- magnesium orthovanadate (R-3m, No. 166): DFT (r2SCAN) formation energy -2.8 eV/atom
- MnSr2TeO6 (I4/m, No. 87): r2SCAN+U formation energy -2.4 eV/atom
- InSe3 (P1, No. 1): r2SCAN+rVV10 formation energy -0.3 eV/atom
- strontium selenogallate (Cccm, No. 66): r2SCAN+rVV10 formation energy -1.2 eV/atom
- BaNb2O11As2 (R-3m, No. 166): DFT (r2SCAN) formation energy -2.3 eV/atom
- RuMg2H6 (Fm-3m, No. 225): DFT (r2SCAN) formation energy -0.4 eV/atom
- Ru2Cd2O7 (Fd-3m, No. 227): DFT (r2SCAN) formation energy -1.2 eV/atom
- MnZn3S4 (P3m1, No. 156): DFT (r2SCAN) formation energy -1.0 eV/atom
- Fe2Zr3Sc2 (C2/m, No. 12): DFT (r2SCAN) formation energy 0.0 eV/atom
- VLi2F6 (P4_2/mnm, No. 136): r2SCAN+U formation energy -3.1 eV/atom
- Cr3BO6 (Pnma, No. 62): r2SCAN+U formation energy -2.4 eV/atom
- yttrium triiodide (R-3, No. 148): r2SCAN+rVV10 formation energy -1.6 eV/atom [expt.: formation enthalpy = -143.2 kcal/mol (298 K)]
- Li5SbO5 (C2/m, No. 12): DFT (r2SCAN) formation energy -2.0 eV/atom
- SnPtSe4 (C2/m, No. 12): r2SCAN+rVV10 formation energy -0.5 eV/atom
- RuSrBa2O6 (I4/m, No. 87): DFT (r2SCAN) formation energy -2.3 eV/atom
- thallium(I) tetrachlorogallate (Pnma, No. 62): r2SCAN+rVV10 formation energy -1.4 eV/atom
- VP2O7 (P2_1, No. 4): r2SCAN+U formation energy -2.5 eV/atom
- rhombohedral nickel monoselenide: DFT (r2SCAN) formation energy -0.3 eV/atom [expt.: NiSe (phase not stated): formation enthalpy = -14.1 kcal/mol (298 K)]
- aluminium antimonate (I4_1md, No. 109): DFT (r2SCAN) formation energy -2.3 eV/atom
- BaPF7 (P-1, No. 2): DFT (r2SCAN) formation energy -3.3 eV/atom
- CdTlBr3 (Pnma, No. 62): r2SCAN+rVV10 formation energy -1.0 eV/atom
- K3Nb3O6(BO3)2 (P31m): DFT (r2SCAN) formation energy -2.7 eV/atom
- GaZn2AgO4 (I-42m, No. 121): DFT (r2SCAN) formation energy -1.4 eV/atom
- MnSrTeO6 (P312, No. 149): r2SCAN+U formation energy -2.1 eV/atom
- Ca4OCl6 (P6_3mc, No. 186): DFT (r2SCAN) formation energy -2.8 eV/atom
- Sr2NdBiO6 (P21/c): DFT (r2SCAN) formation energy -2.6 eV/atom
- Al8Cr5 (R3m, No. 160): DFT (r2SCAN) formation energy -0.1 eV/atom [expt.: formation enthalpy = -197 kJ/mol (γ2)]
- B20 chromium monosilicide: DFT (r2SCAN) formation energy -0.2 eV/atom [expt.: formation enthalpy = -12.7 kcal/mol (298 K)]
- praseodymium oxysulphide (P-3m1, No. 164): DFT (r2SCAN) formation energy -3.3 eV/atom [expt.: formation enthalpy = -1743 kJ/mol (powder, average of compiled experimental values)]
- BiTeSe (C2/m, No. 12): r2SCAN+rVV10 formation energy -0.3 eV/atom
- thallium(I) hexafluoroarsenate (R-3, No. 148): DFT (r2SCAN) formation energy -2.3 eV/atom
- SmB3O6 (C2/c): DFT (r2SCAN) formation energy -3.0 eV/atom